Simulation summary

According to HSE06, as a correction to r²SCAN+rVV10, the Cs₂Zn₃SnP₄(120) surface (No. 72) (against: CdTe) has a HSE06 ionisation potential (IP) of 4.23 eV and a HSE06 electron affinity of 3.28 eV.
At the HSE06, as a correction to r²SCAN+rVV10 level, the Sr₂HfS₄(001) surface (No. 61) shows a HSE06 ionisation potential (IP) of 5.14 eV and a HSE06 electron affinity of the most stable surface of 2.73 eV.
According to HSE06, as a correction to r²SCAN+rVV10, the (100) surface of CoAl2O4 (Fd-3m) has a HSE06 ionisation potential (IP) of 5.48 eV and a HSE06 electron affinity of the most stable surface of 0.39 eV.
According to HSE06, as a correction to r²SCAN+rVV10, the magnesium zirconate(112̄0) surface (No. 148) has a HSE06 ionisation potential (IP) of 8.39 eV and a HSE06 electron affinity of 2.19 eV.
According to HSE06, as a correction to r²SCAN+rVV10, the ordered BeGeAs₁.₅P₀.₅(111̄) surface (No. 5) has a HSE06 ionisation potential (IP) of 5.41 eV and a HSE06 electron affinity of 4.09 eV.
According to HSE06, as a correction to r²SCAN+rVV10, the chrysoberyl-type beryllium chromite(100) surface (remark: about 1.5 eV more on a face of like energy) has a HSE06 ionisation potential (IP) of 5.54 eV and a HSE06 electron affinity of the most stable surface of 0.93 eV.
According to HSE06, as a correction to r²SCAN+rVV10, the thallium bismuth telluride(0001) surface (No. 166) has a HSE06 ionisation potential (IP) of 3.90 eV and a HSE06 electron affinity of the most stable surface of 3.38 eV.
At the HSE06, as a correction to r²SCAN+rVV10 level, the RbInTe₂(110) surface (No. 140) (remark: about 2.2 eV more on a face of like energy) shows a HSE06 ionisation potential (IP) of 3.55 eV and a HSE06 electron affinity of the most stable surface of 1.72 eV.
According to HSE06, as a correction to r²SCAN+rVV10, the (100) surface of Ag2SnSeS2 (Cmc21) (atoms: as cut) has a HSE06 ionisation potential (IP) of 5.44 eV and a HSE06 electron affinity of 4.29 eV.
According to HSE06, as a correction to r²SCAN+rVV10, the TeSe₂O₆(001) surface (No. 14) (remark: the crystal distorts in a learned potential) has a HSE06 ionisation potential (IP) of 6.33 eV and a HSE06 electron affinity of 3.58 eV.
According to HSE06, as a correction to r²SCAN+rVV10, the Rb₂TiP₂(010) surface (No. 72) has a HSE06 ionisation potential (IP) of 2.33 eV and a HSE06 electron affinity of 1.26 eV.
At the HSE06, as a correction to r²SCAN+rVV10 level, the scandium chloride(0001) surface (No. 148) shows a HSE06 ionisation potential (IP) of 8.90 eV and a HSE06 electron affinity of 3.74 eV.
According to HSE06, as a correction to r²SCAN+rVV10, the (102) surface of Cd3BeS4 (I-42m) has a HSE06 ionisation potential (IP) of 6.72 eV and a HSE06 electron affinity of the most stable surface of 3.90 eV.
According to HSE06, as a correction to r²SCAN+rVV10, the 2H-barium nickelate(101̄0) surface (No. 194) has a HSE06 ionisation potential (IP) of 5.21 eV and a HSE06 electron affinity of 1.96 eV.
According to HSE06, as a correction to r²SCAN+U+rVV10, the double perovskite Ba₂NiMoO₆(100) surface (No. 225) (remark: from the mean of two faces 2.7 eV apart; about 1.8 eV less on a face of like energy) has a HSE06 ionisation potential (IP) of 6.20 eV and a HSE06 electron affinity of 2.56 eV.
At the HSE06, as a correction to r²SCAN+rVV10 level, the spinel magnesium orthogermanate(100) surface shows a HSE06 ionisation potential (IP) of 10.00 eV and a HSE06 electron affinity of the most stable surface of 4.72 eV.
At the HSE06, as a correction to r²SCAN+rVV10 level, the ZnIn₂GeN₄(110) surface (No. 121) (remark: from the mean of two faces 0.9 eV apart) shows a HSE06 ionisation potential (IP) of 6.18 eV and a HSE06 electron affinity of the most stable surface of 4.49 eV.
At the HSE06, as a correction to r²SCAN+rVV10 level, the (11-20) surface of ZnAlSbTe (P3m1) shows a HSE06 ionisation potential (IP) of 4.99 eV and a HSE06 electron affinity of the most stable surface of 3.45 eV.
According to HSE06, as a correction to r²SCAN+rVV10, the Na₂PdF₄(001) surface (No. 14) (remark: about 0.6 eV more on a face of like energy) has a HSE06 ionisation potential (IP) of 6.36 eV and a HSE06 electron affinity of 2.74 eV.
At the HSE06, as a correction to r²SCAN+rVV10 level, the chalcopyrite silver indium sulfide(110) surface (No. 122) (atoms: as cut) shows a HSE06 ionisation potential (IP) of 5.57 eV and a HSE06 electron affinity of 4.01 eV.
According to HSE06, as a correction to r²SCAN+rVV10, the zinc selenide(110) surface has a HSE06 ionisation potential (IP) of 6.28 eV and a HSE06 electron affinity of 3.80 eV. Experimentally, it has an ionisation energy of 6.82 eV ((110) face) and an electron affinity of 4.12 eV ((110) face, photoemission ionisation energy minus band gap).
According to HSE06, as a correction to r²SCAN+rVV10, the MoSb₂O₆(001) surface (No. 12) (remark: the crystal distorts in a learned potential) has a HSE06 ionisation potential (IP) of 6.99 eV and a HSE06 electron affinity of 4.50 eV.
According to HSE06, as a correction to r²SCAN+rVV10, the GaAlTeO₆(101) surface (No. 102) (against: GaAs) (remark: about 0.9 eV more on a face of like energy) has a HSE06 ionisation potential (IP) of 8.29 eV and a HSE06 electron affinity of 4.49 eV.
According to HSE06, as a correction to r²SCAN+rVV10, the BaZrTe₃(101) surface (No. 62) has a HSE06 ionisation potential (IP) of 4.73 eV and a HSE06 electron affinity of 4.41 eV.
According to HSE06, as a correction to r²SCAN+rVV10, the spinel zinc gallate(100) surface (No. 227) has a HSE06 ionisation potential (IP) of 7.54 eV and a HSE06 electron affinity of 3.13 eV.
At the HSE06, as a correction to r²SCAN+rVV10 level, the (110) surface of tetragonal SrHfO3 (I4/mcm) (remark: from the mean of two faces 1.5 eV apart; about 1.8 eV more on a face of like energy; the crystal distorts in a learned potential) shows a HSE06 ionisation potential (IP) of 6.00 eV and a HSE06 electron affinity of the most stable surface of 0.24 eV.
At the HSE06, as a correction to r²SCAN+rVV10 level, the Pb₄SnTeS₄(101̄10) surface (No. 160) (against: TiO2) shows a HSE06 ionisation potential (IP) of 4.02 eV and a HSE06 electron affinity of 3.57 eV.
At the HSE06, as a correction to r²SCAN+rVV10 level, the (011) surface of Cd(HF2)2 (Fddd) shows a HSE06 ionisation potential (IP) of 10.89 eV and a HSE06 electron affinity of the most stable surface of 3.69 eV.
According to HSE06, as a correction to r²SCAN+rVV10, the (111) surface of BiO2 (C2/c) (remark: a learned potential puts a cut that couldn't be used 0.07 J/m² lower) has a HSE06 ionisation potential (IP) of 8.27 eV and a HSE06 electron affinity of 5.69 eV.
At the HSE06, as a correction to r²SCAN+rVV10 level, the MgCd₂S₃(100) surface (No. 36) shows a HSE06 ionisation potential (IP) of 7.07 eV and a HSE06 electron affinity of the most stable surface of 4.09 eV.
According to HSE06, as a correction to r²SCAN+rVV10, the ZnSbO₃(112̄0) surface (No. 146) (remark: from the mean of two faces 0.6 eV apart) has a HSE06 ionisation potential (IP) of 6.20 eV and a HSE06 electron affinity of 3.92 eV.
At the HSE06, as a correction to r²SCAN+rVV10 level, the Ca₃Al₂P₄(101̄) surface (No. 15) (atoms: as cut) shows a HSE06 ionisation potential (IP) of 3.87 eV and a HSE06 electron affinity of 1.98 eV.